At the r2SCAN+rVV10 level, NbSnS3Se [Pm] shows an average volume per atom of 23.0 Å³ per atom.
At the GGA-PBEsol level, hexagonal Nb [P6₃/mmc, No. 194] shows an average volume per atom of 18.3 Å³ per atom. Experiment gives Nb (Im-3m) a volume of 18.07 Å³/atom (diffraction).